Simulation summary

crystal & symmetry & case & experimental value & theory & remark & result \\
\hline
CoNi3Si8 & Pm-3m & +0.5% biaxial strain in the (001) plane & - & GFN1-xTB (tight binding) & - & E(ε) − E(0) 0.149 meV atom⁻¹; mean in-plane normal stress in the tension-positive convention 0.327 GPa \\
face-centered cubic titanium & - & - & Ti (P63/mmc): shear modulus 44.8 GPa (polycrystal, 298 K); Ti (hcp, P63/mmc): Young's modulus 110 GPa & r²SCAN & - & D(E) averaged from about 0.2 eV below to about 0.2 eV above E$_{F}$ 1.557 states/eV per atom; mean Fermi velocity ⟨v$_{F}$⟩ 3.506 10⁵ m/s; Voigt–Reuss–Hill shear modulus 38.99 GPa; modulus of elasticity (Hill average) 104.8 GPa; elastic stiffness coefficient c$_{11}$ 134.7 GPa; elastic stiffness coefficient c$_{12}$ 99.71 GPa \\
BaSrZr2O6 & P4/mmm & +1.8% shear strain between [100] and [001] & - & r²SCAN & - & average distance from each atom to its closest neighbor 2.258 Å; d$_{min}$(O–first shell) 2.089 Å; longest center-to-vertex distance in the O coordination polyhedron 2.090 Å \\
PtPdIr$_{2}$Si$_{4}$ & Pm & - & - & LAK & - & D(E) averaged from about 0.2 eV below to about 0.2 eV above E$_{F}$ 0.132 states/eV per atom \\
ZnO (zinc oxide) & F$\bar{4}$3m & - & ZnO (P63mc): Poisson's ratio 0.34, longitudinal speed of sound 6340 m/s, or 6.34 km/s, transverse speed of sound 3 km/s, Debye temperature 416 K & PBE+D3(BJ) & - & VRH Poisson's ratio 0.372; longitudinal acoustic velocity (polycrystalline average) 5.778 km s⁻¹; transverse sound velocity v$_{t}$ of the polycrystalline aggregate 2.604 km s⁻¹; θ$_{D}$^el 380.6 K \\
SrGaSi$_{2}$ & P4/mmm & at 0.5 GPa & - & MS2 & - & computed electronic band gap 0.00 eV \\
CsMgF3 & Pm-3m & - & - & PBE & without LO-TO splitting & highest-frequency Γ mode without LO–TO splitting 288 cm^-1 \\
RbHgBr$_{3}$ & Pm$\bar{3}$m & - & - & PET-OMat-S (machine-learned potential) & - & ΔE$_{f}$ -1.07 eV atom⁻¹ \\
HfSi$_{2}$C$_{3}$ & P3m1 & - & - & HSE06@PBE & - & computed electronic band gap 1.82 eV \\
AuGaAl & R-3m & - & - & PET-OMat-S (machine-learned potential) & - & ΔE$_{f}$ -0.34 eV atom⁻¹ \\
Cr2O3 & R-3c & - & volume 9.64 Å³/atom (298 K, diffraction) & PBEsol & - & mean atomic volume 9.3 Å³ per atom \\
As2SeS2 & - & sheet & - & PBE & - & CBM effective mass 1.16 m_0 \\
Sb$_{4}$Se$_{5}$S & - & 2D sheet, in-plane uniaxial ε = +0.8%, ⊥ shortest lattice translation & - & PBE0@PBE & - & computed E$_{g}$ (direct) 2.284 eV \\
HgZn$_{3}$S$_{3}$Se & P3m1 & - & - & PBEsol & - & a 3.907 Å; c lattice constant 12.96 Å; crystallographic density D$_{x}$ 5.545 g cm⁻³; average distance from each atom to its closest neighbor 2.362 Å \\
Mn$_{3}$FeCu$_{3}$O$_{8}$ & P$\bar{1}$ & - & - & PBE+U & - & ΔE$_{f}$ -1.46 eV atom⁻¹ \\
Cu$_{3}$V$_{2}$Sb$_{4}$ & P6$_{3}$/mmc & - & - & RPBE & - & D(E) averaged from about 0.4 eV below to about 0.4 eV above E$_{F}$ 0.497 states/eV per atom \\
KLiH₂Te₂ & No. 6 & - & - & optB88-vdW & - & CBM effective mass 0.52 m_0 \\
CoNiF$_{4}$ & Cmmm & (001) biaxial strain, ε = +2.4% & - & LDA+U & doubtful: the cell isn't fully relaxed & net magnetic moment μ 0.17 μB per atom \\
WMoTe$_{4}$ & P2$_{1}$/m & - & - & LDA & doubtful: it includes the strain energy of another functional's geometry & ΔE$_{f}$ -0.19 eV atom⁻¹ \\
HfSi$_{2}$N$_{4}$ & P2$_{1}$/m & - & - & PET-OMAD-S (machine-learned potential) & - & mean atomic volume 12.2 Å³ per atom \\
NbWS$_{3}$Te & Pm & (001) biaxial strain, ε = -0.5% & - & PBE+D3(BJ) & - & longest center-to-vertex distance in the Nb coordination polyhedron 2.482 Å; out-of-plane strain ε$_{⊥}$ for the (001) orientation 0.167 % \\
SiCO4 & C2 & - & - & PBEsol & doubtful & reciprocal of the direction-averaged inverse hole effective mass 5.715 m_0 \\
CdI2-type platinum diselenide & - & uniaxially strained by +2% along [0001] & - & LDA & - & D(E) averaged from about 0.2 eV below to about 0.2 eV above E$_{F}$ 0.252 states/eV per atom; mean Fermi velocity ⟨v$_{F}$⟩ 4.726 10⁵ m/s; E(ε) − E(0) 0.956 meV atom⁻¹; uniaxial tensile stress (negative in compression) 0.976 GPa \\
Cu$_{2}$GeO$_{2}$ & C2/c & - & - & PBE & - & crystallographic density D$_{x}$ 5.760 g cm⁻³; average distance from each atom to its closest neighbor 1.913 Å; a 7.744 Å; unit cell dimension b 8.127 Å; c lattice constant 5.550 Å; β (conventional cell) 130.1 degrees \\